With SevenNet-l3i5 (machine-learned potential), we obtain for B2 MnAu (Pm-3m) (-3% biaxial strain in the (111) plane) an average volume per atom of 16 Å3/atom.
Measurements on RhS2 (Pa-3) find a volume of 14.40 Å³/atom (diffraction). With PBE, we obtain for RhS2 (Pnnm) an average volume per atom of 17 Å3/atom.
With PBEsol, we obtain for Co$_3$Fe (Pm-3m) an average volume per atom of 11 Å3/atom.
Calculations on Ta$_2$NbPO$_{10}$ (Pm) with PBE yield an average volume per atom of 13 Å3/atom.